First-principles data

Pb<sub>3</sub>Zr<sub>4</sub>LuSe in P-31m, no. 162 by r2SCAN → formation energy -0.67 eV per atom
BeZrSi in I4<sub>1</sub>md, no. 109 by r2SCAN → volume 14.6 Å³ per atom
Ir<sub>2</sub>MgCe<sub>2</sub>Li<sub>2</sub> in Cmmm, no. 65 by r2SCAN → net magnetic moment 0.10 μB per atom
FeCoLaSrO<sub>6</sub> in R3, no. 146 by r²SCAN+U → volume 11.4 Å³ per atom
CuRbTe in P6<sub>3</sub>/mmc, no. 194 by PBE → formation energy -0.58 eV per atom
K3NaRu2O8 in P-3m1 by r2SCAN → calculated least direct gap 1.30 eV
ZrLu<sub>2</sub>SeS<sub>4</sub> in Cm, no. 8 by r2SCAN → volume 24.9 Å³ per atom
MnH2BO3(OH) in P2_1, #4 by PBE → density 2.34 g/cm³, energy above competing phases 69 meV/atom, cohesive energy 4.73 eV/atom
CdBiO<sub>2</sub>Cl in P4mm, no. 99 by rev-vdW-DF2 → volume 20.4 Å³ per atom [experimental value: CdBiO2Cl (P21/m): volume = 18.65 Å³/atom (293 K, diffraction)]
RuMnAs in P-62m, no. 189 by r²SCAN+rVV10 → largest atomic moment 3.88 μB, magnetisation 1.09 T, size of the spin polarisation at Fermi level 53 %, lead of parallel spins over the best other order 93 meV per magnetic atom [experimental value: saturation moment per atom = 1.32 μB (powder, saturation magnetization)]
MnTlO<sub>4</sub> in Pnma, no. 62 by r²SCAN+U → calculated band gap 1.48 eV
CrRbCl<sub>3</sub> in Cmcm, no. 63 by r²SCAN+U+rVV10 → formation energy -1.74 eV per atom
CuSb<sub>2</sub>Xe<sub>4</sub>F<sub>20</sub> in I-4, no. 82 by r²SCAN+rVV10 (remark: the magnetic order is undecided) → net magnetic moment 0.04 μB per atom
URuSi in Pnma by r2SCAN → largest atomic moment 1.89 μB, magnetisation 0.00 T, size of the spin polarisation at Fermi level 0.0 %, lead of parallel spins over the best other order -15 meV per magnetic atom
Cu<sub>2</sub>Sr<sub>3</sub>O<sub>4</sub> in Amm2, no. 38 by r2SCAN → net magnetic moment 0.00 μB per atom
AgI2 in P-3m1 by r²SCAN+rVV10 → density 6.37 g/cm³, energy above competing phases 66 meV/atom, cohesive energy 2.14 eV/atom, states at Fermi level 1.41 per eV per atom